{"formula": "rhombohedral Zn₂P₂Se₆", "sg": "R-3", "xc": "HSEsol", "computed band gap [eV]": 2.22}
{"formula": "rhombohedral lithium neodymium telluride (Li₇Nd₂Te₆)", "sg": "R3m", "xc": "r²SCAN", "remark": "4f levels left out", "computed band gap [eV]": 0.00}
{"formula": "triclinic CaF₂·5H₂O", "sg": "P1", "xc": "an optimally tuned hybrid", "computed band gap [eV]": 10.70}
{"formula": "monoclinic chromium chloride (CrCl)", "sg": "C2/m", "xc": "r2SCAN+rVV10", "computed band gap [eV]": 1.08}
{"formula": "rhombohedral cesium barium fluoride (CsBaF₃)", "sg": "R3c", "xc": "r2SCAN0", "computed band gap [eV]": 8.79}
{"formula": "trigonal PtZnTe₂Br₂", "sg": "P3m1", "xc": "r2SCAN+rVV10", "computed band gap [eV]": 0.55}
{"formula": "tetragonal sodium europium copper fluoride (NaEuCu₂F₈)", "sg": "I422", "xc": "r²SCAN", "computed band gap [eV]": 0.61}
{"formula": "orthorhombic cesium palladium sulfide (Cs₂Pd₃S₄)", "sg": "Fmmm", "xc": "HSE06", "computed band gap [eV]": 2.36}
{"formula": "GdAsO4", "sg": "I41/amd", "xc": "r²SCAN", "computed band gap [eV]": 4.78}
{"formula": "cubic cesium rubidium tin iodide (CsRbSn₂I₆)", "sg": "Fm-3m", "xc": "HSE06", "computed band gap [eV]": 0.48, "experiment": "Cs0.5Rb0.5SnI3 (alloy, Pnma): band gap = 1.5 eV (film, photoluminescence peak)"}
{"formula": "rhombohedral Be₂Sc₂C₂S", "sg": "R-3m", "xc": "HSE06", "computed band gap [eV]": 1.10}
{"formula": "high-temperature hexagonal CuCsCl₃", "xc": "r²SCAN", "computed band gap [eV]": 0.00, "experiment": "CuCsCl3 (hexagonal, P6122): optical gap = 2.2 eV (film, 298 K, direct, UV-Vis Tauc plot)"}
{"formula": "trigonal Be₁₁C₄N₂", "sg": "P3m1", "xc": "HSE06", "computed band gap [eV]": 1.46}
{"formula": "cubic barium gold phosphide (Ba₂AuP)", "sg": "Fd-3m", "xc": "r²SCAN", "computed band gap [eV]": 0.83}
{"formula": "corundum-type In₂O₃", "xc": "DD-r2SCANH with spin-orbit coupling", "computed band gap [eV]": 3.62, "experiment": "band gap = 3.0 eV (corundum type, approximate)"}
{"formula": "Cs2CdBr4", "sg": "Fd-3m", "xc": "PBE", "computed band gap [eV]": 3.12}